First-principles data

orthorhombic Ca1 Ga1 Pt1 Y1 (space group Amm2) / GGA-PBEsol / softest optical mode frequency at q = 0 (negative if unstable): 90.40 1/cm / electron-phonon mass enhancement parameter λ: 0.538 / electronic mean free path at T = 300 K: 3.245 nm
chalcopyrite ZnSnAs$_{2}$ (space group I-42d) / LDA (remark: without LO-TO splitting) / highest optical phonon frequency at Γ: 252 1/cm
orthorhombic In1 La1 (space group Imma) / GGA-PBEsol / electron-phonon mass enhancement parameter λ: 0.316 / electronic mean free path at T = 300 K: 8.441 nm
cubic Ca6 Hf1 S8 (space group Fm-3m) / GGA-PBEsol / directionally averaged hole effective mass (harmonic mean): 0.601 mₑ / arithmetic mean of the Voigt and Reuss shear moduli: 36.67 GPa / Hill-averaged Young's modulus: 89.96 GPa / elastic tensor component C$_{11}$: 119.5 GPa / elastic tensor component C$_{12}$: 22.49 GPa / elastic tensor component C$_{44}$: 30.37 GPa
tetragonal Ga1 Ir1 La1 N1 (space group P4/nmm), at the lattice parameters of LaPtGaN / GGA-PBEsol / density of states within about 0.2 eV of the Fermi energy: 0.398 states/eV per atom
ZrNiSi (space group Pnma) / PET-OMAD-S (machine-learned potential) / bulk modulus B$_{0}$: 160 GPa
monoclinic Cl2 V1 (space group C2/m), under +4.5% shear between [010] and [001] / HISS / largest single-site spin moment (m$_{max}$): 2.634 μ_B
LN-type ZnTiO$_{3}$, under uniaxial strain of +1.6% in the [1-100] direction, other dimensions fixed / GGA-PBEsol / calculated E$_{gap}$: 2.9 eV [observed: unstrained ZnTiO3 (R-3): band gap = 3.1 eV]
orthorhombic Au2 Cd1 La1 Zn1 (space group F222) / HSE06 / calculated E$_{gap}$: 0.0 eV
rhombohedral As4 B1 Ga2 In1 (space group R3m) / PET-MAD-S 1.6 (machine-learned potential) / bulk modulus B$_{0}$: 69 GPa
tetragonal Co2 Ni1 Pt1 (space group P4/mmm) / LDA / ΔE$_{f}$: 0.0 eV atom⁻¹
double perovskite Ba$_{2}$YSbO$_{6}$ / GGA-PBEsol (remark: without LO-TO splitting) / highest optical phonon frequency at Γ: 750 1/cm
AuFeO2 (space group R-3m) / r²SCAN / density of states within about 0.2 eV of the Fermi energy: 0.222 states/eV per atom / average Fermi velocity: 1.704 10⁵ m/s / spin polarization near E$_{F}$: -50.59 % / largest single-site spin moment (m$_{max}$): 4.038 μ_B
Ta3Mn2 (space group R-3m) / PET-OMat-S (machine-learned potential) / arithmetic mean of the Voigt and Reuss shear moduli: 79.11 GPa / Hill-averaged Young's modulus: 211.4 GPa / elastic tensor component C$_{11}$: 310.1 GPa / elastic tensor component C$_{12}$: 171.1 GPa / elastic tensor component C$_{13}$: 168.3 GPa / elastic tensor component C$_{33}$: 300.2 GPa
AgTlGeF6 (space group P312) / HSE06 / calculated direct gap E$_{g}$,dir: 5.177 eV
monoclinic Ca1 Mg2 S3 (space group C2/m) / PET-OMAD-S (machine-learned potential) / average volume per atom: 19 Å³/atom
monoclinic ordered Nb$_{0.5}$Ta$_{0.5}$Al$_{3}$ (space group C2/m) / PET-OMAD-S (machine-learned potential) / ΔE$_{f}$: -0.4 eV atom⁻¹
trigonal N6 Nb1 Ti5 (space group P-3m1) / SevenNet-l3i5 (machine-learned potential) / softest optical mode frequency at q = 0 (negative if unstable): 94.62 1/cm
InGaPSb (space group R3m) / SG4 / ΔE$_{f}$: -0.1 eV atom⁻¹
tetragonal Ca1 Cu2 Zr1 (space group P4/mmm) / GGA-PBEsol / bulk modulus B$_{0}$: 71 GPa
trigonal Al1 As1 P1 Sc1 (space group P3m1) / GGA-PBEsol / calculated direct gap E$_{g}$,dir: 1.564 eV
cubic Nb1 Pt3 (space group Pm-3m) / HSE06 / average volume per atom: 16 Å³/atom [observed: Nb1 Pt3 (P21/m): volume = 15.35 Å³/atom (diffraction)]
YTiPdCu (space group F-43m) / HSE06 (remark: without LO-TO splitting) / highest optical phonon frequency at Γ: 196 1/cm
orthorhombic As3 Ga2 In4 N3 (space group Pmm2) / r²SCAN (remark: without LO-TO splitting) / highest optical phonon frequency at Γ: 484 1/cm